Simulation summary

Task: estimate the PET-OMat-S (machine-learned potential) result for a neutral Nb vacancy in NbMoB4 (Pmmm) (24-atom cell, from the pure elements).
Answer: formation energy 1.58 eV

Task: estimate the SevenNet-0 (machine-learned potential) result for a (001)-oriented Ruddlesden-Popper Ba₂PbO₄ surface (6.6 Å thin film).
Answer: surface energy 0.53 J/m2

Q: What does PBEsol give for Hf₃Mo₂WC₃N₃ (P31m)?
A: The formation energy is -0.74 eV/atom.

Task: estimate the PBEsol result for the neutral N vacancy (V_N) (next to 1 Hf and 5 Zr) in HfZr₃NbN₅ (Cm) (relative to the pure elements, supercell of 30 atoms).
Answer: formation energy 3.60 eV

Task: estimate the PBEsol result for a (010)-oriented film of CoPtSi₂ (~12 Å thick, indexed on the ordered crystal's axes, outermost Pt replaced by Ir).
Answer: work function 4.96 eV

Q: What does HSE06@PBE give for a neutral Ge vacancy (site 1 of 3) in SnGe3O8 (P2) (24-atom cell)?
A: The theoretical widest gap near the Fermi level is 1.568 eV, the theoretical gap between filled and empty levels is 1.550 eV, the net spin moment of the cell is 4 μB and the largest spin moment on one atom is 0.399 μB.

Q: What does rev-vdW-DF2 give for a neutral W-on-Se antisite defect (W_Se) (site 3 of 3) in WMoSe₃Te (P3m1) (relative to the pure elements, supercell of 24 atoms)?
A: The formation energy is 5.63 eV.

Task: estimate the PBEsol result for the neutral Sr vacancy (V_Sr) in Sr₂HfSnO₆ (I4/m) (supercell size: 30 atoms).
Answer: mean outward shift of the defect site's first shell of neighbours 0.138 Å and largest shift of a host atom 0.279 Å

Task: estimate the PET-OMAD-S (machine-learned potential) result for beta-HgS.
Answer: longitudinal speed of sound in a polycrystal 3.175 km/s, transverse speed of sound in a polycrystal 1.348 km/s and elastic Debye temperature 154.4 K
In experiments on HgS (cinnabar, P3121), the longitudinal speed of sound is 2.4 km/s and the transverse speed of sound is 1.27 km/s. In experiments on HgS (phase not stated), the Debye temperature is 152 K (calorimetric, extrapolated to 0 K).

Q: What does PBEsol+D3 give for a 2D sheet of Ga₂TeSe (P-3m1) (layer count 3) (remark: doubtful)?
A: The electron affinity is 3.97 eV.

Q: What does PBEsol give for a (100)-oriented IrSbTe surface (Pca2₁) (12.8 Å thin film)?
A: The electron affinity is 4.65 eV.

Task: estimate the PBE+D3(BJ) result for a 2D sheet of hexagonal GaTe (1-layer-thick film).
Answer: mean distance to the nearest neighbour 2.563 Å, height between the outermost atoms 5.013 Å and lattice constant a 4.077 Å

Task: estimate the r2SCAN result for a neutral Li interstitial in Hf2ZrGeO8 (P2/m) (24-atom cell).
Answer: theoretical widest gap near the Fermi level 2.928 eV and theoretical gap between filled and empty levels 0.000 eV

Task: estimate the PET-MAD-S 1.6+D3(BJ) (machine-learned potential) result for Mo₂Se₃Te (Pmc2₁).
Answer: lowest optical phonon at the zone centre (negative if imaginary) 24.86 cm⁻¹

Task: estimate the PET-OMat-S (machine-learned potential) result for Ca incorporated on the Sr sublattice (Ca_Sr) in SrAl₄ (I4/mmm) (1 of 5 replaced).
Answer: substitution energy 0.22 eV

Q: What does HSE06@PBE give for BN (P-6m2)?
A: The theoretical smallest direct gap is 5.804 eV.
When BN (hexagonal (layered), P63/mmc) is measured, the smallest direct gap is 6.42 eV (film, 300 K, photocurrent excitation spectroscopy).

Task: estimate the PBE result for Ca₃BN₃ (P4/mmm).
Answer: theoretical band gap 0.62 eV

Q: What does PBE+D3(BJ) give for a 2D sheet of CuSnO₂ (P4mm) (layer count 3) (remark: doubtful)?
A: The work function is 5.04 eV.

Q: What does PBE give for the neutral O vacancy (V_O) (next to 2 Hf) in HfZrO₄ (P-4m2) (supercell size: 24 atoms)?
A: The largest shift of a host atom is 0.085 Å.

Task: estimate the r2SCAN+D3(BJ) result for a neutral Te-on-Se antisite defect (Te_Se) (next to 3 Mo) in MoTiSe₂Te₂ (P3m1) (supercell size: 24 atoms).
Answer: mean outward shift of the defect site's first shell of neighbours 0.054 Å and largest shift of a host atom 0.054 Å

Task: estimate the PBE result for Sb incorporated on the Sn sublattice (Sb_Sn) (site 2 of 4) in Sn₄SiGe₅ (Imm2) (25% Sb-doped).
Answer: density of states within about 0.4 eV of the Fermi level 0.262 states/eV per atom

Q: What does LDA give for a (0001)-oriented alpha-Sc surface (10.3 Å thin film)?
A: The work function is 3.60 eV.
When Sc (P63/mmc) is measured, the work function is 3.5 eV.

Task: estimate the PBE result for MgCdSe₂ (P3m1).
Answer: electron effective mass 0.13 m_e

Q: What does PBE give for a (111)-oriented film of Cu (thickness of about 8 Å, with substitution of the outermost Cu by Al)?
A: The density of states within about 0.2 eV of the Fermi level is 0.310 states/eV per atom.

Q: What does revPBE give for Cu3Au-type Cu₃Pt?
A: The bulk modulus is 155 GPa.

Q: What does r2SCAN give for a (11-20)-oriented Cd₅S₄Se surface (R3m) (4.2 Å thin film)?
A: The ionization potential is 6.16 eV.

Task: estimate the LDA result for the (110) surface of zinc-blende SiGe (F-43m) (7.8 Å film, hydrogen-capped).
Answer: electron affinity 3.52 eV

Task: estimate the SevenNet-0 (machine-learned potential) result for the neutral O vacancy (V_O) (4-fold site) in InAl₃O₆ (R3) (relative to the pure elements, supercell of 40 atoms).
Answer: formation energy 4.87 eV

Q: What does LDA give for Ta substituting for Nb in TiNbCo6 (P4/mmm) (1 in 4)?
A: The density of states within about 0.4 eV of the Fermi level is 1.340 states/eV per atom.

Q: What does LDA give for a 2D sheet of Janus SnSSe (layer count 4) (remark: doubtful)?
A: The electron affinity is 5.28 eV.

Q: What does RPBE+D3 give for zinc-blende CdS?
A: The hole mass (harmonic mean over directions) is 0.325 m_e.
In experiments on CdS (wurtzite, P63mc), the hole mass is 0.8 m_e.

Q: What does LDA give for Cu₃Ru (Pm-3m) (remark: doubtful: it includes the strain energy of another functional's geometry)?
A: The energy of mixing from Cu and Ru in the Fm-3m structure is 278.2 meV/atom.